cubic perovskite BaNbO3 in Pm-3m; LDA+SOC; calculated band gap Eg: 0.00 eV
CuGeAsTe in R3m; r2SCAN+rVV10; calculated band gap Eg: 0.00 eV
Zn3BeS4 in R3m, +2.4% uniaxial strain along [1-100]; PBE0; calculated band gap Eg: 4.40 eV
Ru5Ag3 in Amm2, on the lattice of Ru5Rh3; r2SCAN meta-GGA; calculated band gap Eg: 0.00 eV
WTi in Fd-3m, on the lattice of VW; HSE06 hybrid DFT; calculated band gap Eg: 0.00 eV
Ti2HfSiO8 in Imm2, on the lattice of HfTi2GeO8; DSH; calculated band gap Eg: 4.12 eV
Al3In2PAs4 in I-4m2; HSE06 hybrid DFT; calculated band gap Eg: 1.79 eV
RuAg3Yb2Si4 in C222; optB88-vdW (remark: 4f levels left out); calculated band gap Eg: 0.00 eV
Mo4W3Ta in Pmmm, +1.5% biaxial strain in the (100) plane; HSE06 hybrid DFT; calculated band gap Eg: 0.00 eV
GeBi2Te4 in R-3m, on the lattice of SnBi2Te4; HSE06 hybrid DFT; calculated band gap Eg: 1.12 eV; vs measured: unstrained GeBi2Te4 (R-3m): band gap = 0.2 eV
ScGaAl3N5 in Imm2; r2SCAN meta-GGA; calculated band gap Eg: 3.05 eV
RhScMg in P-62m; HSE06 hybrid DFT; calculated band gap Eg: 0.00 eV